DFT results

crystal	space group	system	theory	computed largest E_g near the Fermi energy [eV]	computed HOMO-LUMO gap [eV]	expt.
AlIn3P4	P-43m, no. 215	neutral phosphorus vacancy, 32-atom supercell	DFT (PBEsol)	1.016	0.000	AlIn3P4 (alloy, P63mc): band gap = 2.05 eV (nanostructure, 300 K, cathodoluminescence)